Computed values

CaCd₂C₃N₆ (C2/m, monoclinic), point defect O_N (site 1 of 2), x_O = 16.7% by DFT (r2SCAN) => unit cell dimension a 6.223 Å, cell length b 11.53 Å, cell parameter along the c axis 5.429 Å, average distance from the dopant site to its nearest neighbor 1.217 Å, volumetric strain based on volume per atom 8.438 %
ordered Ga₀.₇₅Al₀.₂₅Sb₀.₅As₀.₅ (P4̄m2, tetragonal), point defect Be_Al, 1 out of 4 by DFT-PBEsol => unit cell dimension a 4.146 Å, cell parameter along the c axis 11.79 Å, average distance from the dopant site to its 4 nearest neighbors 2.420 Å, volumetric strain based on volume per atom -1.991 %
SrPd₅ (P6/mmm, hexagonal), point defect Zr_Sr, 1 out of 6 by DFT (r2SCAN) => unit cell dimension a 5.370 Å, cell parameter along the c axis 4.426 Å, average distance from the dopant site to its 18 nearest neighbors 3.268 Å, volumetric strain based on volume per atom -1.111 %
Cr3Si (Fm-3m) by DFT-PBEsol => unit cell dimension a 5.644 Å, calculated density 6.802 g/cm^3, mean nearest-neighbour distance 2.444 Å, min. internuclear distance 2.444 Å [experiment: Cr3Si (cubic, Pm-3n): density 6.45 g/cm³ (theoretical density)]
La₃Si₃Sb (P6̄m2, hexagonal) by DFT (LDA) => unit cell dimension a 4.621 Å, cell parameter along the c axis 9.906 Å
CuCo2S4 (Fd-3m), Si substituting for Co, 12.5% Si by DFT (r2SCAN) => unit cell dimension a 9.456 Å, average distance from the dopant site to its 6 nearest neighbors 2.287 Å, volumetric strain based on volume per atom 1.012 %
orthorhombic PdS₂ by rev-vdW-DF2 => unit cell dimension a 5.516 Å, cell length b 5.591 Å, cell parameter along the c axis 7.356 Å [experiment: a = 5.46, b = 5.541, c = 7.531 Å (diffraction, on the paper's own axes)]
ordered InP₀.₅As₀.₂₅Sb₀.₂₅ (Pmm2, orthorhombic) by DFT-PBE => unit cell dimension a 4.367 Å, cell length b 8.757 Å, cell parameter along the c axis 6.186 Å, calculated density 5.039 g/cm^3, mean nearest-neighbour distance 2.647 Å, average distance between In and its 4 nearest neighbours 2.681 Å
GaAlO₃ (Cm, monoclinic), point defect Pb_Ga (6-fold site), 1 out of 6 by DFT-PBEsol => unit cell dimension a 12.22 Å, cell length b 3.040 Å, cell parameter along the c axis 5.807 Å, average distance from the dopant site to its 6 nearest neighbors 2.284 Å, volumetric strain based on volume per atom 4.687 %
BSb, 2D sheet by DFT-PBEsol => unit cell dimension a 3.713 Å, separation of the outermost nuclei along the surface normal 0.000 Å
MoTe4Br (P-1), Bi substituting for Te (site 3 of 4), 1 in 16 by PBE+D3(BJ) => unit cell dimension a 6.860 Å, cell length b 7.529 Å, cell parameter along the c axis 7.757 Å, average distance from the dopant site to its 3 nearest neighbors 2.978 Å, volumetric strain based on volume per atom 0.302 %
ordered Ga₀.₅Al₀.₅Sb (R3m, rhombohedral) by DFT-PBE => unit cell dimension a 4.425 Å, cell parameter along the c axis 21.39 Å, calculated density 4.671 g/cm^3, mean nearest-neighbour distance 2.692 Å, average distance between Sb and its 4 nearest neighbours 2.698 Å
Cu12AlZnBi2 (P-6m2) by DFT-PBEsol => unit cell dimension a 5.493 Å, cell parameter along the c axis 8.383 Å
Se₅S (C2, monoclinic), point defect P_Se (site 1 of 3), 1 out of 30 by PBE+D3(BJ) => unit cell dimension a 12.05 Å, cell length b 4.120 Å, cell parameter along the c axis 6.919 Å, average distance from the dopant site to its 2 nearest neighbors 2.246 Å, volumetric strain based on volume per atom -2.039 %
C54 TiSi₂ (Fddd, orthorhombic) by DFT-PBEsol => unit cell dimension a 4.758 Å, cell length b 8.177 Å, cell parameter along the c axis 8.507 Å [experiment: a = 4.8, b = 8.27, c = 8.55 Å (quoted from Rosenkranz and Frommeyer, on the paper's own axes)]
ordered Al₀.₂₅Ga₀.₇₅P (P4̄3m, cubic), point defect Fe_Al, 1 out of 4 by DFT-PBEsol => unit cell dimension a 5.429 Å, average distance from the dopant site to its 4 nearest neighbors 2.260 Å, volumetric strain based on volume per atom -0.892 %
hexagonal ReB₂ by DFT-PBEsol => unit cell dimension a 2.895 Å, cell parameter along the c axis 7.464 Å [experiment: a = 2.899, c = 7.493 Å (synchrotron powder XRD)]
TaSbO₅ (Amm2, orthorhombic) by DFT-PBEsol => unit cell dimension a 3.841 Å, cell length b 3.863 Å, cell parameter along the c axis 13.03 Å
ordered Cu₂Sb₀.₅As₀.₅ (P4mm, tetragonal) by DFT-PBE => unit cell dimension a 3.939 Å, cell parameter along the c axis 6.043 Å
LiBiSn2O6 (R3), Pb substituting for Bi, 1 in 4 by DFT-PBE => unit cell dimension a 5.475 Å, cell parameter along the c axis 16.25 Å, average distance from the dopant site to its 3 nearest neighbors 2.323 Å, volumetric strain based on volume per atom -0.247 %
SrTaNb2O6 (Amm2), N substituting for O (next to 2 Nb), 1 in 18 by DFT (LDA) => unit cell dimension a 2.906 Å, cell length b 11.59 Å, cell parameter along the c axis 7.288 Å, average distance from the dopant site to its 2 nearest neighbors 1.951 Å, volumetric strain based on volume per atom 0.296 %
TaNbP2 (Imm2) by DFT-PBEsol => unit cell dimension a 3.308 Å, cell length b 3.323 Å, cell parameter along the c axis 11.30 Å
TiVO₄ (Pc, monoclinic) by DFT-PBEsol => unit cell dimension a 5.413 Å, cell length b 4.558 Å, cell parameter along the c axis 5.394 Å, calculated density 4.488 g/cm^3, mean nearest-neighbour distance 1.847 Å, β (conventional cell) 115.1 °
MgCdZnO₃ (P3̄m1, trigonal) by DFT-PBE => unit cell dimension a 3.133 Å, cell parameter along the c axis 15.61 Å
ordered SnSe₀.₅Te₀.₅ (R3̄m, rhombohedral), point defect I_Te, x_I = 12.5% by DFT-PBE => unit cell dimension a 4.418 Å, cell parameter along the c axis 43.63 Å, average distance from the dopant site to its 6 nearest neighbors 3.334 Å, volumetric strain based on volume per atom 1.965 %
ordered W₀.₇₅Mo₀.₂₅Ge₀.₇₅Si₁.₂₅ (Cm, monoclinic), point defect Zn_Ge (next to 1 Ge, 4 Si and 5 W), x_Zn = 11.1% by DFT-PBE => unit cell dimension a 8.049 Å, cell length b 4.616 Å, cell parameter along the c axis 9.236 Å, average distance from the dopant site to its 10 nearest neighbors 2.676 Å, volumetric strain based on volume per atom -0.103 %
NbSi₂, (0001) surface slab, film thickness ~9 Å by DFT-PBEsol => unit cell dimension a 4.772 Å, cell length b 8.265 Å, mean nearest-neighbour distance 2.562 Å, separation of the outermost nuclei along the surface normal 6.593 Å
Mg6S4SeTe (P3m1), Cl substituting for S (site 2 of 4), 1 in 16 by DFT-PBEsol => unit cell dimension a 4.144 Å, cell parameter along the c axis 20.14 Å, average distance from the dopant site to its 4 nearest neighbors 2.659 Å, volumetric strain based on volume per atom 0.945 %
ZrSnS₄ (Pc, monoclinic) by DFT (r2SCAN) => unit cell dimension a 6.152 Å, cell length b 6.556 Å, cell parameter along the c axis 6.392 Å
TaWC2 (Pmm2) by DFT-PBEsol => unit cell dimension a 2.847 Å, cell length b 2.960 Å, cell parameter along the c axis 5.129 Å, calculated density 14.94 g/cm^3, mean nearest-neighbour distance 2.205 Å, average distance between C and its 6 nearest neighbours 2.225 Å
Ge3N4 (I-43d), Sb substituting for Ge, 1 in 12 by DFT-PBE => unit cell dimension a 6.960 Å, average distance from the dopant site to its 4 nearest neighbors 2.087 Å, volumetric strain based on volume per atom 3.803 %
sulvanite-type Cu₃TaS₄ by DFT-PBEsol => unit cell dimension a 5.441 Å [experiment: a = 5.514 Å (powder)]